- tetragonal Ca3Ta2O8 (#88): DFT-r2SCAN shear modulus 62.0 GPa, Young's modulus 161 GPa, Poisson ratio 0.29, D_calc 5.93 g/cm3, bulk modulus of elasticity 130 GPa, AU 0.08
- cubic V (vanadium metal) (#227): DFT-r2SCAN calculated bandgap energy 0.00 eV; vs experiment: V (Im-3m): band gap 0 eV (a metal, no gap)
- monoclinic KLaMnWO6 (#4): r²SCAN+U electron occupation of the 3p subshell per potassium atom 6.0, potassium 3p band centre (filled states only, valence band top at zero) -12.74 eV, electron occupation of the 5d subshell per lanthanum atom 1.1, lanthanum 5d band centre (filled states only, valence band top at zero) -3.69 eV, electron occupation of the 4f subshell per lanthanum atom 0.2, lanthanum 4f band centre (filled states only, valence band top at zero) -2.66 eV
- orthorhombic BiMnGaO5 (#55): r²SCAN+U B/G ratio 2.16, speed of sound (longitudinal) 6.16 km s⁻¹, transverse elastic wave velocity vt 3.29 km s⁻¹, Debye-averaged speed of sound 3.68 km s⁻¹, Debye temperature θD 485 K, κ_min 1.4 W/(m·K)
- monoclinic KTh2V3O12 (#15): DFT-r2SCAN electron occupation of the 3p subshell per potassium atom 6.0, potassium 3p band centre (filled states only, valence band top at zero) -10.93 eV, electron occupation of the 6d subshell per thorium atom 1.3, thorium 6d band centre (filled states only, valence band top at zero) -3.06 eV, electron occupation of the 5f subshell per thorium atom 0.6, thorium 5f band centre (filled states only, valence band top at zero) -1.93 eV
- Ta10SeS3 (P4mm): r²SCAN+rVV10 ε2 at 0.5 eV excluding the intraband (Drude) term 87, ε2 at 0.75 eV excluding the intraband (Drude) term 52, ε2 at 1 eV excluding the intraband (Drude) term 34, ε2 at 1.25 eV excluding the intraband (Drude) term 28, ε2 at 1.5 eV excluding the intraband (Drude) term 27, ε2 at 2 eV excluding the intraband (Drude) term 21
- orthorhombic ScIrAl (#62): DFT-r2SCAN electron occupation of the 3d subshell per scandium atom 1.8, scandium 3d band centre (filled states only, Fermi level at zero) -2.15 eV, electron occupation of the 5d subshell per iridium atom 8.2, iridium 5d band centre (filled states only, Fermi level at zero) -2.91 eV, electron occupation of the 3p subshell per aluminum atom 2.3, aluminum 3p band centre (filled states only, Fermi level at zero) -3.07 eV
- Pt7CuBi2Sb2 (I4/mmm): DFT-r2SCAN electron occupation of the 6p subshell per bismuth atom 3.0, bismuth 6p band centre (filled states only, Fermi level at zero) -3.57 eV, electron occupation of the 5s subshell per antimony atom 1.7, antimony 5s band centre (filled states only, Fermi level at zero) -9.86 eV, electron occupation of the 5p subshell per antimony atom 3.2, antimony 5p band centre (filled states only, Fermi level at zero) -3.95 eV
- orthorhombic TiTaNi (#70): DFT-r2SCAN intraband plasma frequency 2.54 eV, square root of the mean-square Fermi velocity 2.04 ×10⁵ m/s, ρλ 16.8 ×10⁻¹⁶ Ω m², lowest plasma frequency ωp 2.49 eV, maximum plasma frequency 2.57 eV, ρλ product along the best axis 15.9 ×10⁻¹⁶ Ω m²
- monoclinic C13H19NO4S (#4): r²SCAN+rVV10 electron occupation of the 2p subshell per carbon atom 2.8, carbon 2p band centre (filled states only, valence band top at zero) -4.91 eV, electron occupation of the 1s subshell per hydrogen atom 0.7, hydrogen 1s band centre (filled states only, valence band top at zero) -5.00 eV, electron occupation of the 2p subshell per oxygen atom 4.6, oxygen 2p band centre (filled states only, valence band top at zero) -3.86 eV
- tetragonal LaSc (#123): DFT-r2SCAN mean Bader effective charge QB of La 0.28 e, mean Bader effective charge QB of Sc -0.28 e
- tetragonal Sr2In3Ga4Al (#115): DFT-r2SCAN unscreened Drude plasma energy 4.21 eV, minimum Drude plasma frequency over polarization directions 2.07 eV, lowest volume plasmon energy Ep 12.02 eV, αs (opaque sample) 38 %, fraction of daylight transmitted by a 10-nm-thick film 16 %, width of the energy range where the principal components of Re ε differ in sign 0.22 eV
- MgCr5S8 (I-4m2): DFT-r2SCAN shear modulus 33.8 GPa, Young's modulus 89.7 GPa, Poisson ratio 0.33, D_calc 3.48 g/cm3, bulk modulus of elasticity 83.0 GPa, AU 0.78
- monoclinic BaPdZn11 (#12): DFT-r2SCAN formation energy -0.19 eV/atom
- rhombohedral Y2Rh3Au (#166): DFT-r2SCAN reflectivity for light of wavelength 450 nm 58 %, reflectivity for light of wavelength 550 nm 63 %, reflectivity for light of wavelength 633 nm 60 %, reflectivity for light of wavelength 650 nm 60 %
- trigonal C6H6Br2 (#154): DFT-HSE06 calculated bandgap energy 2.96 eV